GaB2As2P (Amm2); r²SCAN+rVV10; mass per unit volume: 3.768 g/cc; mean nearest-neighbour distance: 1.974 angstrom; lattice parameter a: 7.423 angstrom; b lattice parameter: 3.474 angstrom; c: 18.60 angstrom; mean first-shell distance at the As site: 1.962 angstrom
alpha-Ti (No. 194); PET-OMat-S (machine-learned potential); average volume per atom: 17.3 Å^3/atom [experiment: volume = 17.66 Å³/atom (diffraction)]
SiSeI2 (No. 12); rev-vdW-DF2; calculated bandgap energy: 0.00 eV
Li2Zn intermetallic (No. 160); PET-OMAD-S (machine-learned potential); formation energy: -0.04 eV atom⁻¹
ordered Y2In2Al0.5Ga0.5N5 (No. 6); r2SCAN meta-GGA; calculated bandgap energy: 1.93 eV
GeScSb3S7 (No. 156), -3% axial strain along [0001] at fixed cross-section; r²SCAN+rVV10; energy relative to the unstrained structure: 3.422 meV atom⁻¹; uniaxial stress (tension positive): -1.731 GPa
platinum cadmium cobalt oxide (Pt2CdCoO4) (No. 10); DFT-LDA (remark: doubtful: it includes the strain energy of another functional's geometry); formation energy: -0.91 eV atom⁻¹
LiAsSe2 (R-3m); r2SCAN meta-GGA; average volume per atom: 20.6 Å^3/atom [experiment: LiAsSe2 (Cc): volume = 21.74 Å³/atom (100 K, diffraction)]
Cd2PCl, two-dimensional crystal; MS2 (remark: doubtful); electron affinity χ: 4.40 eV
silver indium niobium oxide (Ag2InNbO5) (No. 99); r2SCAN meta-GGA; lattice parameter a: 3.987 angstrom; c: 8.171 angstrom; mass per unit volume: 6.437 g/cc; mean nearest-neighbour distance: 2.090 angstrom
BaAl2B2O7 (No. 155), under biaxial strain of +1.5% in the (0001) plane; CHGNet 0.3.0 (machine-learned potential); energy relative to the unstrained structure: 2.373 meV atom⁻¹; average in-plane stress (tensile positive): 1.591 GPa
CdPbBi2 intermetallic (No. 115), at the lattice parameters of CdGeBi2; DFT (PBEsol); density of electronic states g(E) within roughly 0.2 eV on either side of the Fermi level: 0.553 states/eV per atom
lanthanum gallium oxide (LaGaO3) (No. 12); DFT (PBEsol); average volume per atom: 14.8 Å^3/atom [experiment: LaGaO3 (Pnma): volume = 11.74 Å³/atom (diffraction)]
BiSbSe2Te, two-dimensional crystal, biaxial in-plane strain ε = +3%; DFT (PBE); E_vac − E_VBM: 5.84 eV
ordered In0.5Ga0.5As0.5Sb0.5 (No. 25), under biaxial strain of +0.75% in the (001) plane; DFT (PBEsol); largest As–ligand distance in the first coordination shell: 2.646 angstrom; lattice strain Δd/d_0 of the (001) planes: -0.779 %
ordered W0.5Mo0.5Si2 (No. 3); PET-OMat-S+D3(BJ) (machine-learned potential) (remark: without LO-TO splitting); highest phonon wavenumber at q = 0 (without LO–TO splitting): 447 cm⁻¹